Simulation summary

Task: estimate the r2SCAN+rVV10 result for Tc3YSi2 (space group Amm2, orthorhombic) (spin-unpolarized).
Answer: average volume per atom 16.2 A^3/atom

Task: estimate the r2SCAN result for GaPd5I2 (space group I4/mmm, tetragonal).
Answer: average volume per atom 21.3 A^3/atom

Task: estimate the r2SCANh result for V4HfMg12O18 (space group P2/m, monoclinic).
Answer: average volume per atom 9.7 A^3/atom

Q: What does r2SCAN give for Hf2MgH6 (space group R-3m, rhombohedral)?
A: The average volume per atom is 8.6 A^3/atom.

Q: What does r2SCAN+U give for MoNbO4 (space group P2/c, monoclinic)?
A: The average volume per atom is 11.8 A^3/atom.

Q: What does r2SCAN give for Al4CuSc (space group I4/mmm, tetragonal)?
A: The average volume per atom is 15.7 A^3/atom.

Q: What does r2SCAN+rVV10 give for CuFe2O4H (space group R-3m)?
A: The average volume per atom is 10.0 A^3/atom.

Q: What does r2SCAN+rVV10 give for Pb3Cs4Ge (space group P-43n, cubic)?
A: The average volume per atom is 46.6 A^3/atom.

Q: What does r2SCAN+rVV10 give for AgMgTmSb2 (space group P3m1, trigonal)?
A: The average volume per atom is 25.6 A^3/atom.

Task: estimate the r2SCAN+rVV10 result for AlGaTa3 (space group Cmmm, orthorhombic).
Answer: average volume per atom 16.5 A^3/atom

Task: estimate the r2SCAN+rVV10 result for Sr3Hf2S7 (space group Cmc21) (no spin).
Answer: average volume per atom 24.6 A^3/atom

Task: estimate the r2SCAN result for Sc3BN (space group R-3m).
Answer: average volume per atom 15.1 A^3/atom

Q: What does r2SCAN+rVV10 give for ZnCu2LiTe4 (space group I-42m, tetragonal)?
A: The average volume per atom is 26.4 A^3/atom.

Experiment gives TaB2 (P6/mmm) a volume of 8.90 Å³/atom (diffraction).
Task: estimate the r2SCAN result for tantalum diboride (TaB2) (space group I4_1/amd, tetragonal).
Answer: average volume per atom 9.1 A^3/atom

Task: estimate the r2SCAN result for barium perrhenate (BaRe2O8) (space group P31m, trigonal).
Answer: average volume per atom 16.4 A^3/atom

Q: What does r2SCAN+D4 give for NbOI2 (space group C2)?
A: The average volume per atom is 27.7 A^3/atom.

Q: What does r2SCAN give for LuTe2 (space group C2/m, monoclinic)?
A: The average volume per atom is 33.7 A^3/atom.

Q: What does HSE06 give for Zn3LiNaGe3P4S4 (space group P-4, tetragonal)?
A: The average volume per atom is 21.0 A^3/atom.

Task: estimate the r2SCAN+rVV10 result for Ga12CdAg2Te20 (space group R3, rhombohedral).
Answer: average volume per atom 31.2 A^3/atom

Q: What does HSEsol give for RbCuMg3Te4 (space group C2/m)?
A: The average volume per atom is 34.4 A^3/atom.

Task: estimate the r2SCAN result for Ti9AlMg2N12 (space group R3m, rhombohedral).
Answer: average volume per atom 9.7 A^3/atom

Task: estimate the r2SCAN+rVV10 result for BiSnLaLi (space group P4/nmm, tetragonal).
Answer: average volume per atom 27.6 A^3/atom

In experiments on KGaO2 (Pbca), the volume is 15.07 Å³/atom (diffraction).
Task: estimate the r2SCAN result for potassium metagallate (KGaO2) (space group I-42d, tetragonal).
Answer: average volume per atom 15.1 A^3/atom

Q: What does r2SCAN+U give for InMnAsO6 (space group P312, trigonal)?
A: The average volume per atom is 10.5 A^3/atom.

Task: estimate the rev-vdW-DF2 result for ThLaSbS (space group R3m, rhombohedral).
Answer: average volume per atom 28.3 A^3/atom

Q: What does r2SCAN+rVV10 give for Pd2Li4GeTe (space group P-4m2, tetragonal)?
A: The average volume per atom is 15.0 A^3/atom.

Task: estimate the r2SCAN result for NiFe3 (space group R-3m, rhombohedral).
Answer: average volume per atom 11.5 A^3/atom

Q: What does r2SCAN give for Ir3AgO8 (space group Cmmm, orthorhombic)?
A: The average volume per atom is 11.1 A^3/atom.

Q: What does r2SCAN give for HgTi6B8C (space group R3m, rhombohedral)?
A: The average volume per atom is 10.0 A^3/atom.

Task: estimate the r2SCAN result for CoBa3N3 (space group P6_3/m, hexagonal).
Answer: average volume per atom 22.8 A^3/atom

Task: estimate the r2SCAN result for ZnSc9N10 (space group P-3m1).
Answer: average volume per atom 11.8 A^3/atom

Experiment gives Cu2S (P43212) a volume of 15.02 Å³/atom (diffraction).
Q: What does HSE06+D3 give for Cu2S (space group P-3m1)?
A: The average volume per atom is 13.6 A^3/atom.